DFT-r2SCAN predicts that EuIrPt (Imma) has a N(E) within ~0.4 eV of E_F of 2.350 states/eV per atom, a degree of spin polarisation around E_F of 82.26 %, a maximum spin magnetic moment on a single atom of 6.446 Bohr magnetons and an excess enthalpy over a mechanical mixture of Fd-3m EuPt2 and Fd-3m EuIr2 of 10.41 meV atom⁻¹.
MS-B86bl gives a (1 1 0)-oriented surface of LaAgInGa (F-43m) (5.0 Å film) (remark: doubtful: the gap is so narrow that the bands may be crossed or inverted) a theoretical VBM–CBM gap of 0.04 eV.
DFT-HSE06 predicts that AgCdGaTeSe2 (Cc) has an excess enthalpy over a mechanical mixture of Cc AgCdGaTe3 and Cc AgCdGaSe3 of 17.45 meV atom⁻¹.
DFT-r2SCAN gives a neutral Pd interstitial (Pd_i) in NaLuPd6O8 (Pm-3) (32-atom cell) a maximum host-atom displacement of 1.173 Å.
DFT-r2SCAN predicts that a neutral La vacancy (V_La) in La2ScPt3Si4 (P-4m2) (30-atom cell) has a N(E) within ~0.4 eV of E_F of 0.462 states/eV per atom.
DFT-PBEsol predicts that In6GaAs3Sb4 (Cm) has a ΔH_f of -0.11 eV atom⁻¹.
TM predicts that D03 triiron aluminide has a N(E) within ~0.4 eV of E_F of 0.953 states/eV per atom, a degree of spin polarisation around E_F of -33.47 % and a maximum spin magnetic moment on a single atom of 2.322 Bohr magnetons. As measured, it has an ordered moment of 2.18 μB (for Fe, the larger of two Fe sites' moments).
r2SCAN+rVV10 predicts that VNi14Ga (P4/mmm) (remark: doubtful) has a N(E) within ~0.4 eV of E_F of 0.996 states/eV per atom, a degree of spin polarisation around E_F of -64.18 % and a maximum spin magnetic moment on a single atom of 0.951 Bohr magnetons.
DFT-PBEsol gives a neutral O vacancy (V_O) (site 2 of 4) in NaCu2H2Se2O10 (C2/m) (34-atom cell, from the pure elements) a formation enthalpy of 0.01 eV.
DFT (LDA) gives Zr2TaFe (P4mm) a theoretical VBM–CBM gap of 0.00 eV.
r2SCAN+D3(BJ) predicts that a sheet of Hf2TiS4Se2 (C2/m) (1 layer) has a theoretical smallest direct gap of 0.599 eV.
r2SCAN+D3(BJ) gives a Bi dopant on a Pt site (Bi_Pt) in Sr2TiPtO6 (I4/m) (1 in 4) (remark: doubtful) a net spin magnetic moment per cell of 0.111 Bohr magnetons and a maximum spin magnetic moment on a single atom of 0.019 Bohr magnetons.
DFT-PBEsol gives a neutral Al vacancy (V_Al) (site 1 of 2) in GaAl3Sb4 (Pmm2) (32-atom cell, from the pure elements) (remark: doubtful) a formation enthalpy of 2.57 eV.
BEEF-vdW predicts that a (11-20)-oriented surface of FeCo2Ni (R3m) (7.4 Å film) (remark: doubtful: it includes the strain energy of another functional's geometry) has a surface energy per unit area of 2.36 J/m^2.
DFT-r2SCAN gives the neutral O interstitial (O_i) in YSc7 (Fm-3m) (32-atom cell) a N(E) within ~0.4 eV of E_F of 1.660 states/eV per atom.
DFT-HSE06 predicts that a Hf dopant on a Ta site (Hf_Ta) (site 1 of 2) in Ta3Mo13 (Amm2) (1 in 6) has a N(E) within ~0.4 eV of E_F of 0.402 states/eV per atom.
DFT-PBEsol predicts that a (11-20)-oriented surface of Ge2Si7C (R3m) (5.6 Å film) has a work function Φ of 4.95 eV.
LAK predicts that a (11-20)-oriented surface of SnGeSeTe (R3m) (6.3 Å film) has an electron affinity (EA) of 4.05 eV.
DFT-HSE06 gives a Tl dopant on an In site (Tl_In) in monoclinic indium tantalate (12.5% Tl) a theoretical largest energy gap near the Fermi level of 4.759 eV and a theoretical HOMO-LUMO gap of 4.759 eV.
SCC-DFTB (tight binding) predicts that a (10-11)-oriented surface of hcp silver (4.4 Å film) has a surface energy per unit area of 1.12 J/m^2. Experiment gives Ag (Fm-3m) a mean surface energy of 1.14 J/m².
rMS-RPBEl predicts that WTlOBr4 (P-1) has a N(E) within ~0.4 eV of E_F of 0.574 states/eV per atom.
DFT-HSE06 predicts that a (0 0 1)-oriented surface of PtPd4Cu4 (I4/mmm) (7.4 Å film) (remark: doubtful: it includes the strain energy of another functional's geometry) has a surface energy per unit area of 1.50 J/m^2.
DFT-HSE06 predicts that a (10-10)-oriented surface of strontium telluride (P6_3/mmc) (4.0 Å film) has an average nearest-neighbor distance of 3.198 Å, a distance between the top and bottom atomic planes of the slab of 1.687 Å and a smallest interatomic separation of 3.198 Å.
DFT-PBEsol predicts that a (100) film of Rh6CoPt2 (about 11 Å thick (on the ordered crystal's own axes)) has a work function Φ of 4.90 eV.
DFT-r2SCAN predicts that a neutral Sc-on-Mg antisite (Sc_Mg) in Mg2Y3Sc (P4/mmm) (54-atom cell, from the pure elements) has a formation enthalpy of 0.46 eV.
vdW-DF3-opt1 gives a Si dopant on a P site (Si_P) (site 1 of 6) in InAlP2 (Pm) (1 in 12) a theoretical largest energy gap near the Fermi level of 0.989 eV and a theoretical HOMO-LUMO gap of 0.000 eV. Measurements on Al0.5In0.5P (alloy, F-43m) find a smallest direct gap of 2.69 eV (film, 5 K).
DFT-HSE06 gives Ni8Zn3Hg3Ge2 (Amm2) a theoretical VBM–CBM gap of 0.00 eV.
DFT (LDA) gives the neutral F interstitial (F_i) in NaGaGeO4 (I-4) (35-atom cell) a net spin magnetic moment per cell of 1 Bohr magnetons and a maximum spin magnetic moment on a single atom of 0.667 Bohr magnetons.
DFT-r2SCAN predicts that SrPuO4 (R-3m) (remark: doubtful: the cells may be in different spin or electronic states, so their differences needn't come from the stated change) has a N(E) within ~0.4 eV of E_F of 0.294 states/eV per atom and a maximum spin magnetic moment on a single atom of 2.237 Bohr magnetons.
DFT-HSE06 predicts that a (11-20)-oriented surface of NbAu2Ag (R3m) (5.8 Å film) has a work function Φ of 4.39 eV.
DFT-r2SCAN gives a (1 1 0)-oriented surface of Mg4Sc5Al (P4/mmm) (7.4 Å film) a theoretical VBM–CBM gap of 0.00 eV.
DFT (LDA) predicts that the (110) surface of Ag2ZnF5 (Cmcm) (8.0 Å film) has a surface energy per unit area of 0.36 J/m^2.